According to DFT (r2SCAN), YInZr2N4 (Cmmm, No. 65) has a DOS near EF (about ±0.2 eV) of 0.225 states/eV per atom. At the DFT (LDA) level, Zn5Sb (R32, No. 155) shows a DOS near EF (about ±0.2 eV) of 0.287 states/eV per atom. According to DFT-PBE, CuCo2AlO4 (C2/m, No. 12) ((001) plane strained biaxially by -1%) has a longest Al bond length in the first coordination shell of 1.856 Å and a perpendicular strain ε⊥ along the (001) normal of 0.983 %. At the PBE+D3(BJ) level, W2Mo2Se3Te5 (Pm) shows a DOS near EF (about ±0.4 eV) of 0.316 states/eV per atom. At the MACE-MPA-0 (machine-learned potential) level, Co3Cu3Sb2 (P-4m2, No. 115) (remark: without LO-TO splitting) shows a top zone-centre optical mode of 199 cm⁻¹. At the CHGNet 0.3.0 (machine-learned potential) level, WC-type NbN (P-6m2) shows a volume of 11.1 Å3/atom. Experimentally, NbN (P-6m2) has a volume of 10.44 Å³/atom (diffraction). At the SevenNet-0 (machine-learned potential) level, HfZrNbN3 (Imm2) (+2.25% biaxial strain in the (100) plane) shows a strain energy Es of 13.24 meV/atom and a ⟨σ∥⟩ (tension positive) of 8.010 GPa. According to DFT-PBEsol, Ga2Al2GeO8 (C2/m, No. 12) (external pressure of 6 GPa) has a cell parameter a of 11.66 Å, a b-axis lattice constant of 2.933 Å, a unit-cell edge length c of 9.251 Å, a D_calc of 5.057 g/cm3, a mean NN distance of 1.829 Å and a shortest Ge–X distance (X in the first shell) of 1.823 Å. At the SevenNet-l3i5 (machine-learned potential) level, SiC (R-3m, No. 166) (uniaxial strain ∥ [11-20]: +1.6%, transverse dimensions constant) (remark: without LO-TO splitting) shows a top zone-centre optical mode of 859 cm⁻¹. When unstrained SiC (3-layer polytype, F-43m) is measured, the highest zone-centre phonon is 795 cm⁻¹ (Raman). According to r²SCAN+rVV10, Ge2SbAuTe5 (P3m1) (-1% biaxial strain in the (0001) plane) has a DOS near EF (about ±0.2 eV) of 0.574 states/eV per atom. According to DFT-PBE, In (Fm-3m) has a DOS near EF (about ±0.2 eV) of 0.458 states/eV per atom and an average vF of 14.24 10⁵ m/s. At the WC level, cementite (Fe3C) (Pnma) shows a DOS near EF (about ±0.4 eV) of 0.804 states/eV per atom, a spin polarization P close to the Fermi level of -31.77 % and a maximum atom-resolved spin moment of 2.193 μ_B. At the DFT-PBEsol level, AuSn (P63/mmc) (on the lattice of PtSn) shows a DOS near EF (about ±0.2 eV) of 0.312 states/eV per atom and an average vF of 11.26 10⁵ m/s. At the DFT (r2SCAN) level, Zr6CN3 (R3, No. 146) ((0001) plane strained biaxially by -3%) shows a volume of 14.1 Å3/atom. According to DFT-PBEsol, BaPbCuO3 (Imm2, No. 44) (external pressure of 2.5 GPa) has a volume of 15.5 Å3/atom. According to PBE+D3(BJ), Cd2GeZnO4 (Amm2, No. 38) (external pressure of 6 GPa) has a calculated bandgap energy of 0.88 eV.